GFN1-xTB (tight binding) run on tetragonal Cu2 I4 Zn1 in P-42m finished: calculated band gap = 2.33 eV [observed: Cu2 I4 Zn1 (I-42m): band gap = 3.1 eV (film, optical absorption)]
HISS run on tetragonal Au1 Pt1 Zn1 in I4mm finished: calculated band gap = 0.00 eV
DFT-PBEsol run on LiCuInGaTe4 in I-4 (remark: doubtful) finished: ε(0) = 13.0
hybrid DFT (HSE06) run on tetragonal Al1 Ga2 In1 P4 in P-42m, (001)-plane biaxial strain: -0.5% finished: calculated minimum direct band gap = 2.318 eV